WC predicts that fluorite-type GeO₂ has a formation energy of -1.07 eV per atom. Experimentally, GeO2 (phase not stated) has a formation enthalpy of -558 kJ/mol (298 K).
PBEsol predicts that GaB₄N₃As₂ [R3m, #160] (at the lattice parameters of GaB₄N₃P₂) has a mean distance to the nearest neighbour of 1.650 Å and a mean distance from the As site to its first shell of neighbours of 1.926 Å.
r²SCAN predicts that Zr₃HfO₈ [I4/mmm, #139] has a mean electron effective mass of 0.90 electron masses.
GW (G₀W₀@PBE) gives SnSiO₄ [Cmmm, #65] (ε_biax = +1.6% in the (100) plane) a calculated band gap of 3.32 eV.
PBE gives α-LiFeO2-type InLiO₂ (under uniaxial strain of +1% in the [001] direction) a lowest optical phonon at the zone centre (negative if imaginary) of 121.2 cm⁻¹.
LDA predicts that Pd₆FeCr [I4mm, #107] (remark: doubtful: the run may have ended in a false, metastable or unconverged electronic or spin state) has a volume of 13.4 Å³ per atom.
PBEsol predicts that NbSF₂ [P4/mmm, #123] (ε_biax = -4.5% in the (001) plane) has a lattice constant a of 3.869 Å, a lattice constant c of 4.703 Å, a density of 3.843 g/cm³, a mean distance to the nearest neighbour of 2.039 Å, a shortest distance from Nb to its first shell of neighbours of 1.935 Å and a longest distance from Nb to its first shell of neighbours of 1.935 Å.
PBE gives ReWSe₂Te₂ [P3m1, #156] a density of states within about 0.2 eV of the Fermi level of 0.486 states/eV per atom, a spin polarisation near the Fermi level of 53.53 % and a largest spin moment on one atom of 0.767 μB.
SevenNet-0 (machine-learned potential) gives Cd₅Se₂Te₃ [Cm, #8] a formation energy of -0.54 eV per atom.
revPBE predicts that GeSi₇ [I4̄2m, #121] has a calculated band gap of 0.58 eV.
HSE06 predicts that SbFeO₂F₂ [C2/c, #15] (ε_biax = +2% in the (100) plane) has a calculated band gap of 2.28 eV.
HSE06@PBE gives a two-dimensional crystal of Ga₄Te₂SeS (remark: doubtful) an electron affinity of 3.54 eV.
PBE+U predicts that Tb8Gd4Co5Bi [Immm] has a formation energy of -0.25 eV per atom.
r2SCAN+rVV10 gives BaHfTi2O7 [Imma] (at 8 GPa) (remark: doubtful: the result may have an error that comes from the set-up or the analysis) a hole mass (harmonic mean over directions) of 0.706 m_e.
rVV10 predicts that InB₂As₃ [Fmm2, #42] has a density of states within about 0.2 eV of the Fermi level of 0.086 states/eV per atom.
optB88-vdW predicts that 1T-TaSe2 [P-3m1] (+2% biaxial strain in the (0001) plane) has a lowest optical phonon at the zone centre (negative if imaginary) of 122.0 cm⁻¹.
PBE predicts that CoNiGeSi [Pm] (-0.8% uniaxial strain along [100]) has a longest distance from Si to its first shell of neighbours of 2.737 Å and a mean transverse strain of 0.385 %.
r²SCAN gives rock salt GeS a volume of 19.5 Å³ per atom. As measured, GeS (Pnma) has a volume of 20.48 Å³/atom (diffraction).
PBEsol predicts that hexagonal La2O3 [P-3m1] (+1.5% uniaxial strain along [1-100], other dimensions held) has a lowest optical phonon at the zone centre (negative if imaginary) of 101.7 cm⁻¹.
r²SCAN predicts that ZnHgS₂ [P3m1, #156] (ε_biax = +2% in the (112̄0) plane) (remark: doubtful: the gap is so narrow that the bands may be crossed or inverted) has a calculated smallest direct gap of 0.102 eV.
PBEsol gives NbRhSr₄O₈ [C2/m, #12] (remark: doubtful: the gap is so narrow that the bands may be crossed or inverted) a calculated smallest direct gap of 0.766 eV.
PBEsol gives PtPd₃Se₄S₄ [P1̄, #2] (ε_biax = +1.5% in the (001) plane) (remark: doubtful) an energy relative to the unstrained cell of 2.797 meV/atom.
PBE gives ZnCdMg₄As₄ [Pm, #6] (ε_biax = -1.5% in the (100) plane, all other strains zero) a hole mass (harmonic mean over directions) of 0.239 m_e.
PBEsol gives Al₅InN₆ [P3m1, #156] a static dielectric constant of 9.4.